First-principles data

According to HSE06, BiO$_{2}$ [C2/c] (+2% (001) biaxial strain) has a calculated bandgap energy of 2.12 eV. In the lab, unstrained BiO2 (C2/c) shows an optical gap of 2.0 eV (at an unstated temperature). According to PBEsol+DMFT, MnPb$_{2}$ [I4/mcm] (remark: not the ground state) has a calculated bandgap energy of 0.00 eV. At the rev-vdW-DF2 level, AgIrPt4Al8 [P2/m] shows a calculated bandgap energy of 0.00 eV. At the HSE06 level, MoSe$_{2}$ [C2/m] (+2.25% (100) biaxial strain) shows a calculated bandgap energy of 0.00 eV. As measured, unstrained MoSe2 (2H, P63/mmc) has a band gap of 1.1 eV (bulk, indirect). At the PBEsol+DMFT level, NiPtTe$_{10}$ [C2/m] (+1% (001) biaxial strain) shows a calculated bandgap energy of 0.00 eV. At the r2SCAN level, Y2Co4Si3P [P4mm] (spins ferromagnetic) shows a calculated bandgap energy of 0.00 eV. According to HSE06, Cs$_{6}$BiSbSe$_{6}$ [R3m] has a calculated bandgap energy of 2.46 eV. According to HSE06, rhombohedral La$_{2}$MnNiO$_{6}$ has a calculated bandgap energy of 2.60 eV. In experiments on La2MnNiO6 (monoclinic B-site ordered double perovskite, P21/c), the band gap is 1.42 eV (ceramic, UV-visible absorption). At the WC level, NiHf [P31m] shows a calculated bandgap energy of 0.00 eV. At the WC level, In$_{2}$CoSn [P6$_{3}$/mmc] shows a calculated bandgap energy of 0.00 eV. At the LAK level, Pd8SeS [P-4] shows a calculated bandgap energy of 0.00 eV. At the PBEsol+D3 level, GaS [R$\bar{3}$m] (at p = 2 GPa) shows a calculated bandgap energy of 1.37 eV. Experimentally, GaS (3-layer polytype, R-3m) has a band gap of 2.55 eV (film, room-temperature photoluminescence). According to SCAN, PbTi$_{2}$GeO$_{6}$ [Fm$\bar{3}$m] (at p = 8 GPa) has a calculated bandgap energy of 2.17 eV. According to DD-RSH-CAM, C3H6N8 [P-1] (at 0.5 GPa) has a calculated bandgap energy of 7.05 eV. At the r2SCAN+D4 level, Au2Al2C3 [R3m] (at 1.5 GPa) shows a calculated bandgap energy of 0.00 eV. At the HSE06 level, BaPbHgO$_{2}$I$_{2}$ [Cm] shows a calculated bandgap energy of 3.37 eV. At the r2SCAN+rVV10 level, SnReSe4 [P2/m] shows a calculated bandgap energy of 0.00 eV. At the HSE06 level, La$_{4}$PSbAs$_{2}$ [Cmmm] (-2.25% (001) biaxial strain) shows a calculated bandgap energy of 0.00 eV. At the HSE06 level, ThSi2-type YSi2 [I41/amd] (+0.5% biaxial strain in the (110) plane) shows a calculated bandgap energy of 0.00 eV. Measurements on unstrained YSi2 (phase not stated) find a band gap of 0 eV (metallic, no gap). At the HSE06 level, Hg$_{2}$Mg$_{2}$S$_{3}$Te [P4mm] (at the lattice parameters of Hg$_{2}$Cd$_{2}$S$_{3}$Te) shows a calculated bandgap energy of 0.00 eV. At the HSE06 level, HP2-SiS2 [P21/c] shows a calculated bandgap energy of 3.89 eV. According to r2SCAN, Ni$_{3}$AuSn$_{2}$Sb [Cm] (+2% (001) biaxial strain) has a calculated bandgap energy of 0.00 eV. According to HSE06, Au$_{2}$Se [P$\bar{3}$m1] has a calculated bandgap energy of 0.00 eV. At the HSE06+D3(BJ) level, C$_{3}$H$_{6}$N$_{10}$Te$_{3}$ [P1] (at p = 2 GPa) shows a calculated bandgap energy of 0.00 eV.